Calculated properties

When ZnS (P63mc) is measured, the C44 is 29 GPa (single crystal, ultrasonic) and the Poisson's ratio is 0.31 (single crystal). When ZnS (F-43m) is measured, the longitudinal speed of sound is 5.4 km/s (from the elastic moduli and density). When ZnS (phase not stated) is measured, the Debye temperature is 315 K (calorimetric, limit T to 0 K). When ZnS (sphalerite, F-43m) is measured, the transverse speed of sound is 2.56 km/s (mean value for mineral). When hexagonal ZnS is calculated with Stillinger-Weber (force field), the C44 is 20.40 GPa, the Poisson's ratio (Hill) is 0.372, the v_L (polycrystal) is 5.163 km/s, the S-wave velocity of the polycrystalline material is 2.330 km/s and the elastic Debye temperature θ_D is 289.4 K.
We ran PBE on CsLiMoO4 (Cm) and found that its atomic volume is 23.3 Å³/atom.
When V3S4 (C2/m) is calculated with LDA, the density of states within about 0.2 eV of the Fermi energy is 0.669 states/eV per atom, the spin polarisation in the vicinity of the Fermi level is 3.31 % and the largest single-site spin moment (m_max) is 1.179 μB.
We ran GFN1-xTB (tight binding) on Ru7Co (Im-3m) and found that its C11 is -40.78 GPa, its C12 is 294.1 GPa and its C44 is 41.03 GPa.
When BaPbHf2O6 (P4/mmm) (-0.8% biaxial strain in the (001) plane) is calculated with HSE06@PBE, the theoretical energy band gap is 4.66 eV.
When Ba2TiPbO6 (P4/mmm) is calculated with PBE, the C33 is 222.5 GPa and the C44 is 75.53 GPa.
When W3MoSe6Te2 (Pm) is calculated with PBE+D3(BJ), the atomic volume is 21.0 Å³/atom.
When Pb2Zr2N3F3 (Pmmm) (at 15 GPa) is calculated with PBEsol, the atomic volume is 13.6 Å³/atom.
When LaPd2Sb2 (P4/nmm) is calculated with LAK (remark: doubtful: it includes the strain energy of another functional's geometry), the enthalpy of formation is -0.83 eV/atom.
We ran PBE on ScGaAl2N4 (P-42m) (at a pressure of 5 GPa) and found that its theoretical direct band gap is 3.350 eV.
We ran revPBE on Ag3CdNiSe4 (P-43m) (treated as non-magnetic) and found that its density of states within about 0.4 eV of the Fermi energy is 0.779 states/eV per atom.
We ran MACE-MPA-0 (machine-learned potential) on Hf3ZrMoWN6 (R3) (+2.4% biaxial strain in the (0001) plane) and found that its atomic volume is 11.9 Å³/atom.
We ran PBEsol on MgAl2ZrO6 (Pmma) (Pmma-type order, 33% pairs of dissimilar atoms) and found that its D_calc is 4.651 g/cc, its average nearest-neighbor distance ⟨d_NN⟩ is 1.893 Å, its cell parameter a is 5.121 Å, its b lattice parameter is 7.440 Å and its lattice constant c is 4.975 Å.
We ran PBEsol on InGa2AlO6 (Cm) (+1.5% biaxial (010) strain at constant perpendicular cell length) and found that its average nearest-neighbor distance ⟨d_NN⟩ is 1.893 Å, its shortest O–neighbor distance in the first coordination shell is 1.827 Å and its distance from O to its farthest first-shell neighbor is 2.179 Å.
Experiment gives YNbO4 (C2/c) a volume of 12.22 Å³/atom (diffraction). We ran PBEsol on YNbO4 (Cmmm) and found that its atomic volume is 13.0 Å³/atom.
When ScInYGaN4 (P2/m) ([100] axis strained uniaxially by +0.8%) is calculated with revPBE, the theoretical energy band gap is 0.29 eV.
We ran GLLB-SC on SnGeSi2O8 (P1) (+1.5% uniaxial strain along [001]) and found that its theoretical direct band gap is 6.604 eV.
We ran PBEsol on Mo5B6 (Cmmm) (+3% biaxial strain in the (001) plane) and found that its elastic strain energy is 32.39 meV/atom and its average of the two in-plane principal stresses (tension taken as positive) is 16.97 GPa.
Experiment gives unstrained PbS0.5Se0.5 (alloy, Fm-3m) a band gap of 0.33 eV (300 K). When Pb2SSe (P4/mmm) (+3% strain along [001], no Poisson relaxation) is calculated with HSE06@PBE, the theoretical direct band gap is 0.543 eV.
We ran PBEsol on ScTaSbP (P-6m2) ([0001] axis strained uniaxially by -1.2%) and found that its cell parameter a is 3.742 Å, its lattice constant c is 25.75 Å, its D_calc is 8.055 g/cc, its average nearest-neighbor distance ⟨d_NN⟩ is 2.608 Å, its shortest Sc–neighbor distance in the first coordination shell is 2.583 Å and its distance from Sc to its farthest first-shell neighbor is 2.591 Å.
When FeZnTe2 (P-4m2) is calculated with PBE, the net magnetic moment μ is 0.00 μ_B/atom.
When BAlAsSb (Pmm2) is calculated with LDA, the enthalpy of formation is 0.15 eV/atom.
When Zr4CrN5 (I4/m) is calculated with SevenNet-l3i5 (machine-learned potential), the atomic volume is 11.7 Å³/atom.
In experiments on ZnSiO3 (amorphous), the density is 3.86 g/cm³ (glass). We ran PBE+D3(BJ) on ZnSiO3 (C2/m) and found that its D_calc is 4.555 g/cc, its average nearest-neighbor distance ⟨d_NN⟩ is 1.787 Å, its cell parameter a is 14.54 Å, its b lattice parameter is 2.774 Å, its lattice constant c is 5.238 Å and its interaxial angle β in the conventional cell is 102.6 °.